First-principles data

Within GGA-PBE, BaCa3Cu (space group Cmcm) is found to have a heat of formation of -0.03 eV/atom. Within r²SCAN, LaNiZn (space group P6̄2m) is found to have a heat of formation of -0.35 eV/atom. Within HSEsol, Sr₂PI (space group Fd3̄m) is found to have a heat of formation of -1.59 eV/atom. Within r2SCAN+U+rVV10, Cs₃MnI₅ (space group I4/mcm) is found to have a heat of formation of -1.50 eV/atom. W₃CrB₂ (space group Fmm2) was studied in r²SCAN, where its heat of formation equals -0.23 eV/atom. Within GGA-PBE, RbCdAs (space group P4/nmm) is found to have a heat of formation of -0.41 eV/atom. Within GGA-PBE, Cs₂AgTaS₄ (space group Fddd) is found to have a heat of formation of -1.09 eV/atom. Mg(OH)₂·H₂O (space group P2₁) was studied in r2SCAN+D3, where its heat of formation equals -1.54 eV/atom. Within r2SCAN+rVV10, PBrCl₈ (space group Cm) is found to have a heat of formation of -0.51 eV/atom. Pd₃Se₅Cl (space group P31m) was studied in r2SCAN+rVV10, where its heat of formation equals -0.36 eV/atom. Within r2SCAN+U, Ca₂FeGaO₅F (space group Cc) is found to have a heat of formation of -2.57 eV/atom. strontium disilicide (space group R3̄m) was studied in r²SCAN, where its heat of formation equals -0.37 eV/atom. In experiments on SrSi2 (I41/amd), the formation enthalpy is -120.9 kJ/mol (298 K, Knudsen effusion mass spectrometry and weight loss). Rb₂AgBrF₈ (space group Immm) was studied in r²SCAN, where its heat of formation equals -1.83 eV/atom. ZnGa₂GeN₄ (space group Pmn2₁) was studied in GGA-PBE, where its heat of formation equals -0.30 eV/atom. CuGaBr₄ (space group P4̄2c) was studied in HSEsol, where its heat of formation equals -0.82 eV/atom. Within r2SCAN+rVV10, tellurium diiodide (space group Pbca) is found to have a heat of formation of -0.05 eV/atom. Within r2SCAN+U, Mn₃SbO₆ (space group P1) is found to have a heat of formation of -1.93 eV/atom. U₅IrTe₃ (space group P6₃/mcm) was studied in GGA-PBE, where its heat of formation equals -0.34 eV/atom. AgO₂ (space group Pa3̄) was studied in GGA-PBE, where its heat of formation equals 0.05 eV/atom. ScTiNi2Si2 (space group Pmn21) was studied in r²SCAN, where its heat of formation equals -0.84 eV/atom. CoFeTi₂O₆ (space group R3) was studied in GGA-PBE, where its heat of formation equals -2.16 eV/atom. Within r2SCAN+U, CsCr2F6 (space group Pnma) is found to have a heat of formation of -3.00 eV/atom. Within r2SCAN+rVV10, Cs₃Sc₂Br₉ (space group P3̄m1) is found to have a heat of formation of -2.06 eV/atom. KNaMnS6 (space group R3) was studied in r²SCAN, where its heat of formation equals -0.72 eV/atom. Within GGA-PBE, Rb₂Ca₂O₃(O₂)₅ (space group Pm) is found to have a heat of formation of -0.95 eV/atom. MnFeF₅ (space group C2/c) was studied in r2SCAN+U, where its heat of formation equals -2.76 eV/atom. NaSrP (space group P6̄2m) was studied in r2SCAN+rVV10, where its heat of formation equals -1.00 eV/atom. Within r2SCAN+rVV10, Li₃CuS₂ (space group Ibam) is found to have a heat of formation of -1.17 eV/atom. RuGa₂ (space group Fddd) was studied in r²SCAN, where its heat of formation equals -0.43 eV/atom. When it is measured, the formation enthalpy is -123 kJ/mol (powder, high-temperature direct synthesis calorimetry). Within r2SCAN+U, Fe₃F₈·2H₂O (space group C2/m) is found to have a heat of formation of -2.08 eV/atom. Cu₂SiSe₃ (space group Cc) was studied in r²SCAN, where its heat of formation equals -0.35 eV/atom. Within r²SCAN, Na₂FeSiS₄ (space group I222) is found to have a heat of formation of -0.95 eV/atom.